Computed values

With r2SCAN, we obtain for LaAu11Al (C2/m, #12) an atomic volume of 19.0 A^3/atom.
With r2SCAN, we obtain for MoRhPdPt (P4mm, #99) an atomic volume of 14.8 A^3/atom.
Calculations on Sc5Al2Sb (I4/mcm, #140) with r2SCAN yield an atomic volume of 21.8 A^3/atom.
Calculations on PaGeO4Br (C2/m, #12) with r2SCAN yield an atomic volume of 16.6 A^3/atom.
With r2SCAN+rVV10, we obtain for SrH2Br4 (I-42d, #122) an atomic volume of 25.2 A^3/atom.
Calculations on SrNb3O7N (Cm, #8) with r2SCAN yield an atomic volume of 14.4 A^3/atom.
In the lab, RbFe2F6 (Pnma) shows a volume of 14.78 Å³/atom (296 K, diffraction). Calculations on defect pyrochlore RbFe2F6 with r2SCAN+U yield an atomic volume of 14.7 A^3/atom.
With r2SCAN, we obtain for TlCuOsO5 (C2/c, #15) an atomic volume of 13.5 A^3/atom.
Calculations on Ag2BeBr4 (I-42m, #121) with r2SCAN+rVV10 yield an atomic volume of 27.9 A^3/atom.
Calculations on Fe2Ni2Ga (R-3m, #166) with r2SCAN yield an atomic volume of 11.7 A^3/atom.
Calculations on YBiFe2O6 (R3, #146) with r2SCAN+U yield an atomic volume of 12.0 A^3/atom.
With r2SCAN+rVV10, we obtain for CsAg2InBr6 (R3) an atomic volume of 30.8 A^3/atom.
With r2SCAN, we obtain for YPd9Ag2 (P4/mmm) an atomic volume of 16.0 A^3/atom.
With r2SCAN, we obtain for Y4Ru3Ag (P4/mmm, #123) an atomic volume of 20.6 A^3/atom.
Calculations on Rb4PoO (Cmcm, #63) with r2SCAN+rVV10 yield an atomic volume of 36.4 A^3/atom.
Calculations on Nd2ONBr (P3m1, #156) with r2SCAN yield an atomic volume of 21.0 A^3/atom.
When S (P2/c) is measured, the volume is 26.21 Å³/atom (diffraction). Calculations on sulfur (Fddd, #70) with r2SCAN+rVV10 yield an atomic volume of 32.5 A^3/atom.
With r2SCAN, we obtain for Ta4CSe5 (C2/m, #12) an atomic volume of 19.4 A^3/atom.
With r2SCAN+rVV10, we obtain for MgCdMnTe3 (P3m1) an atomic volume of 33.0 A^3/atom.
Calculations on CaZnBr4 (Cmcm, #63) with r2SCAN+rVV10 yield an atomic volume of 30.4 A^3/atom.
Calculations on Ca4RuZn (C2/c, #15) with r2SCAN yield an atomic volume of 29.2 A^3/atom.
Calculations on Zr4Mo2Sn3C3 (C2/c) with r2SCAN yield an atomic volume of 16.7 A^3/atom.
With r2SCAN, we obtain for Sc5Pd4Zn (P4/mmm, #123) an atomic volume of 18.0 A^3/atom.
Calculations on KTi2V3O12 (R-3c) with r2SCAN yield an atomic volume of 15.2 A^3/atom.
With r2SCAN, we obtain for Hf3Zr3CoGa2 (P-62m) an atomic volume of 19.4 A^3/atom.
With r2SCAN+rVV10, we obtain for Nb2PtS6 (C2/m) an atomic volume of 19.4 A^3/atom.
With r2SCAN, we obtain for SrEuNb4O12 (Amm2, #38) an atomic volume of 13.7 A^3/atom.
With r2SCAN, we obtain for Ce4N2Te2S (C2/m) an atomic volume of 25.4 A^3/atom.
Calculations on BaPtAg2 (R3m, #160) with r2SCAN yield an atomic volume of 25.9 A^3/atom.
Calculations on Na2InGaF6 (R3, #146) with r2SCAN yield an atomic volume of 14.8 A^3/atom.
With r2SCAN+U, we obtain for Ca2NiFeO6 (C2/m, #12) an atomic volume of 10.4 A^3/atom.
Calculations on Ag2IrO4 (C2/m) with r2SCAN yield an atomic volume of 12.7 A^3/atom.